Computed values

When Mo5 Rh1 V6 (Immm, #71) (pair: Mo V) is calculated with PET-OMATPES, in a cluster expansion on structures that the potential relaxed and DFT didn't, the disordering temperature by a learned potential's cluster expansion is 1150 K, the share of antisites at 1000 K by a learned potential's cluster expansion is 16.9 % and the ordering energy by a learned potential's cluster expansion is 64 meV per atom.

When Cr6 Ge6 Tb1 (Amm2, #38) is calculated with DFT (r2SCAN), the shear modulus is 79 GPa and the Young's modulus is 179 GPa.

When Nb3 Sb1 Te3 (P6₃/m, #176) is calculated with r²SCAN+rVV10, the density is 7.22 g/cm³, the energy above competing phases is 7 meV/atom, the cohesive energy is 4.84 eV/atom and the states at Fermi level is 0.32 per eV per atom.

We ran r²SCAN+rVV10 on the (201) CaBe2Ge2-type GdIr₂Si₂ surface and found that its work function is 4.15 eV.

Experiment gives CaPtO3 (Cmcm) a volume of 11.40 Å³/atom (diffraction). We ran hybrid DFT (HSE06) on CaPtO3 (Cmcm) and found that its volume is 11.3 Å³ per atom.

We ran DFT (r2SCAN) on alpha-ScO(OH) (Pnma, #62) and found that its lattice thermal conductivity along a at 300 K by the Boltzmann equation in r2SCAN is 11.63 W/(m K), its lattice thermal conductivity along b at 300 K by the Boltzmann equation in r2SCAN is 26.34 W/(m K), its lattice thermal conductivity along c at 300 K by the Boltzmann equation in r2SCAN is 10.99 W/(m K), its free path beyond which half of the heat is carried at 300 K by the Boltzmann equation in r2SCAN is 37.4 nm, its mean lattice thermal conductivity with one isotope of each element at 300 K by the Boltzmann equation in r2SCAN is 16.34 W/(m K) and its share of the heat-carrying phonons' scattering that is by four-phonon collisions at 300 K by the Boltzmann equation in r2SCAN is 4.9 %.

We ran DFT (r2SCAN) on the (110) surface of PtZn3 (I4/mmm) and found that its work function is 4.40 eV.

We ran HSE06+D3 on Ho2 O2 Se1 (P3̄m1, #164) and found that its formation energy is -3.42 eV per atom.